Calculations on arsenic incorporated on the oxygen sublattice (AsO) (3-fold site) in orthorhombic CuGeO₃ in Pmma, no. 51 (1/18 substitution) with HSE06+D3(BJ) (remark: not the ground state; doubtful) yield a calculated width of the largest electronic gap close to E_F of 1.337 eV. In the lab, undoped CuGeO3 (orthorhombic chain germanate, Pmma) shows a band gap of 3.5 eV (optical absorption).
With DFT-HSE06, we obtain for neutral aluminum on the boron site (AlB) in AlB₄N₅ in I4̄, no. 82 (simulation box of 30 atoms) a calculated width of the largest electronic gap close to E_F of 5.085 eV and a calculated ε(lowest unoccupied) − ε(highest occupied) of 5.085 eV.
With DFT-r2SCAN, we obtain for titanium incorporated on the silicon sublattice (TiSi) in thortveitite (Sc₂Si₂O₇) in C2/m, no. 12 (1/8 substitution) a calculated width of the largest electronic gap close to E_F of 4.701 eV and a calculated ε(lowest unoccupied) − ε(highest occupied) of 4.701 eV.
With B3PW91, we obtain for Ga₃AlP₃Sb in R3m, no. 160 a calculated width of the largest electronic gap close to E_F of 0.950 eV and a calculated ε(lowest unoccupied) − ε(highest occupied) of 0.950 eV.
Calculations on silver incorporated on the zinc sublattice (AgZn) (site 2 of 3) in ordered Mg₀.₅Zn₀.₅O in Pmm2, no. 25 (1/8 substitution) with DD-RSH-CAM yield a calculated width of the largest electronic gap close to E_F of 1.877 eV, a net spin magnetisation per cell of 1 Bohr magnetons and a largest on-site spin moment of 0.342 Bohr magnetons. Experimentally, Mg0.5Zn0.5O (alloy, P63mc) has a band gap of 4.5 eV (film).
With DFT-r2SCAN, we obtain for Na₂CdSiSe₄ in I4̄2m, no. 121 a calculated width of the largest electronic gap close to E_F of 2.403 eV and a calculated ε(lowest unoccupied) − ε(highest occupied) of 2.403 eV.
With B3LYP, we obtain for Li₄OsH₆ in R3̄c, no. 167 a calculated width of the largest electronic gap close to E_F of 4.436 eV and a calculated ε(lowest unoccupied) − ε(highest occupied) of 4.436 eV.
With DFT-HSE06, we obtain for CuAlSeTe in Cc, no. 9 a calculated width of the largest electronic gap close to E_F of 2.160 eV and a calculated ε(lowest unoccupied) − ε(highest occupied) of 2.160 eV.
Calculations on LaNi₂O₄ in C2/c, no. 15 with DFT-HSE06 yield a calculated width of the largest electronic gap close to E_F of 0.464 eV, a calculated ε(lowest unoccupied) − ε(highest occupied) of 0.019 eV and a largest on-site spin moment of 0.515 Bohr magnetons.
With r2SCAN+D3(BJ)-ATM, we obtain for neutral aluminum on the indium site (AlIn) (site 4 of 5) in In₅AlAs₆ in Pm, no. 6 (simulation box of 24 atoms) a calculated width of the largest electronic gap close to E_F of 0.492 eV and a calculated ε(lowest unoccupied) − ε(highest occupied) of 0.492 eV.
With SCAN0, we obtain for BeCd₃O₄ in Pmn2₁, no. 31 a calculated width of the largest electronic gap close to E_F of 2.745 eV and a calculated ε(lowest unoccupied) − ε(highest occupied) of 2.745 eV.
With DFT-HSE06, we obtain for yttrium incorporated on the barium sublattice (YBa) (site 1 of 2) in BaTiO₃ in C222₁, no. 20 (1/6 substitution) a calculated width of the largest electronic gap close to E_F of 3.519 eV and a calculated ε(lowest unoccupied) − ε(highest occupied) of 0.000 eV. In the lab, BaTiO3 (P4mm) shows a band gap of 3.3 eV (n-type).